Computed values

We ran Vashishta (force field) on SiO2 [I4/mmm] (-2% uniaxial strain along [100]) and found that its volume is 17.3 Å³ per atom. In experiments on unstrained SiO2 (P3121), the volume is 12.56 Å³/atom (diffraction).
When AlAg [No. 187] (+0.8% uniaxial strain along [0001]) is calculated with PBE, the volume is 17.0 Å³ per atom. Measurements on unstrained AlAg (R-3m) find a volume of 17.18 Å³/atom (diffraction).